GdTl9Te6 (I4/m), Cd substituting for Tl (9-fold site), 1 in 18
functional: HSEsol
calculated widest gap near the Fermi level: 0.224 eV
net spin moment of the cell: 13 μB
largest spin moment on one atom: 7.082 μB

Br3ClPdTl2 (#38), V_Br[0] (site 2 of 2), cell size N_atoms = 28
functional: PBEsol
calculated widest gap near the Fermi level: 0.521 eV
calculated gap between filled and empty levels: 0.228 eV

Al4AsIn4P7 (#3)
functional: GAM
calculated widest gap near the Fermi level: 1.831 eV
calculated gap between filled and empty levels: 1.831 eV

Ba3WO6 (C2/m), As substituting for O (3-fold site), 1 in 24
functional: HSE06
calculated widest gap near the Fermi level: 1.680 eV
calculated gap between filled and empty levels: 1.680 eV
net spin moment of the cell: 1 μB
largest spin moment on one atom: 0.514 μB

calcium tin bromide CaSn2Br6 (#12), Ag_Sn, 1 out of 6
functional: rVV10
calculated widest gap near the Fermi level: 2.204 eV
calculated gap between filled and empty levels: 0.000 eV

Y4S3O4 (Amm2), neutral Y vacancy (site 1 of 3), 33-atom cell
functional: HSE06
calculated widest gap near the Fermi level: 1.622 eV
calculated gap between filled and empty levels: 0.000 eV
net spin moment of the cell: 3 μB
largest spin moment on one atom: 0.591 μB

LuF3 (Pm-3m), neutral F vacancy, 32-atom cell
functional: HSE06
calculated widest gap near the Fermi level: 6.320 eV
calculated gap between filled and empty levels: 1.375 eV
net spin moment of the cell: 1 μB

Ga3Al2PAs4 (P1), Ge substituting for As (site 4 of 4), 1 in 12
functional: PBEsol
calculated widest gap near the Fermi level: 0.984 eV
calculated gap between filled and empty levels: 0.000 eV

B3InN4 (#156), B_i[0], cell size N_atoms = 32
functional: r2SCAN+D4
calculated widest gap near the Fermi level: 0.982 eV
calculated gap between filled and empty levels: 0.000 eV

Ga6P5Sb (#156)
functional: HISS
calculated widest gap near the Fermi level: 0.497 eV
calculated gap between filled and empty levels: 0.497 eV

BaYBSe4 (P21/m), Cl substituting for Se (site 1 of 3), 1 in 16
functional: r2SCANh
calculated widest gap near the Fermi level: 1.278 eV
calculated gap between filled and empty levels: 1.278 eV
net spin moment of the cell: 1 μB
largest spin moment on one atom: 0.272 μB

Cd5S7SeZn3 (#156)
functional: HSE06
calculated widest gap near the Fermi level: 1.710 eV
calculated gap between filled and empty levels: 1.710 eV

alpha-cristobalite SiO2 (P41212), Au substituting for Si, 6.25% Au
functional: HSE06
calculated widest gap near the Fermi level: 3.272 eV
calculated gap between filled and empty levels: 1.238 eV
net spin moment of the cell: 1 μB
largest spin moment on one atom: 0.316 μB
experiment: undoped SiO2 (quartz, P3121): band gap = 9.0 eV (approximate)

CaTeO4 (P2/c)
functional: optB88-vdW
calculated widest gap near the Fermi level: 2.076 eV
calculated gap between filled and empty levels: 2.076 eV

rubidium palladium mercury chloride Rb2PdHg2Cl8 (#12), Se_Cl (1-fold site), 1 out of 16
functional: RS-DDH
calculated widest gap near the Fermi level: 3.268 eV
calculated gap between filled and empty levels: 3.268 eV
net spin moment of the cell: 1 μB
largest spin moment on one atom: 0.401 μB

Cd4ZnSeTe4 (Cm)
functional: M06-2X
calculated widest gap near the Fermi level: 3.780 eV
calculated gap between filled and empty levels: 3.780 eV

palladium selenide PdSe2 (#14), Te_Se, Te doping level: 3.12%
functional: HSE06
calculated widest gap near the Fermi level: 1.099 eV
calculated gap between filled and empty levels: 1.099 eV
experiment: undoped PdSe2 (distorted pyrite-type orthorhombic, Pbca): band gap = 0.4 eV

AgCa2IO6 (#146), I_i[0], cell size N_atoms = 30
functional: LDA
calculated widest gap near the Fermi level: 0.318 eV
calculated gap between filled and empty levels: 0.000 eV

CdPb2STe2 (#164), V_Te[0], cell size N_atoms = 24
functional: HISS
calculated widest gap near the Fermi level: 0.563 eV
calculated gap between filled and empty levels: 0.480 eV

yttrium scandium indium nitride Y2Sc5InN8 (#160)
functional: HSE06
calculated widest gap near the Fermi level: 1.184 eV
calculated gap between filled and empty levels: 1.184 eV

MgS2Se4Zn5 (#8)
functional: HSE06
calculated widest gap near the Fermi level: 2.724 eV
calculated gap between filled and empty levels: 2.724 eV

F5H2K2OV (#15)
functional: SOGGA11
remark: doubtful
calculated widest gap near the Fermi level: 4.223 eV

As3GaIn3Sb (#160)
functional: HSE06
calculated widest gap near the Fermi level: 0.347 eV
calculated gap between filled and empty levels: 0.347 eV

tin oxide Sn5O6 (#14), N_O (site 3 of 3), N doping level: 8.33%
functional: optB86b-vdW
calculated widest gap near the Fermi level: 0.950 eV
calculated gap between filled and empty levels: 0.000 eV

CuAu-type CuInS2, Au_In, 1 out of 8
functional: B1WC
calculated widest gap near the Fermi level: 0.569 eV
calculated gap between filled and empty levels: 0.000 eV
experiment: undoped CuInS2 (chalcopyrite, I-42d): band gap = 1.5 eV (298 K)

cristobalite-like GeSe2 (#122), Mg_Ge, Mg doping level: 25%
functional: HSE06
calculated widest gap near the Fermi level: 1.579 eV
calculated gap between filled and empty levels: 1.579 eV
experiment: undoped GeSe2 (amorphous): optical gap = 2.2 eV (optical absorption)

silver tantalum fluoride AgTaF6 (#132)
functional: SCAN
calculated widest gap near the Fermi level: 3.704 eV
calculated gap between filled and empty levels: 3.704 eV

strontium tin oxide Sr2SnO4 (#55), Ge_Sn, 1 out of 4
functional: evGW0@PBEsol
calculated widest gap near the Fermi level: 4.163 eV
calculated gap between filled and empty levels: 4.163 eV
experiment: undoped Sr2SnO4 (Cmce): optical gap = 4.6 eV (roughly, at an unstated temperature, by optical absorption)

reidite (O4SiZr) (#88), Ir_Si, Ir doping level: 12.5%
functional: TPSS
calculated widest gap near the Fermi level: 1.366 eV
calculated gap between filled and empty levels: 0.197 eV
experiment: undoped O4SiZr (amorphous): band gap = 6.0 eV

CaSnO3 (R-3), Ir substituting for Ca, 1 in 8
functional: PBEsol
remark: doubtful
calculated widest gap near the Fermi level: 1.593 eV
experiment: undoped CaSnO3 (R-3): band gap = 4.4 eV (powder, optical absorption)

Ga2S2Te (I41md), Na substituting for Ga, 1 in 16
functional: r2SCAN0
calculated widest gap near the Fermi level: 2.668 eV
calculated gap between filled and empty levels: 2.668 eV

2H-CuO2Y (#194), Ge_Cu, 1 out of 8
functional: HSE06
remark: doubtful
calculated widest gap near the Fermi level: 0.935 eV
experiment: undoped CuO2Y (phase not stated): optical gap = 3.5 eV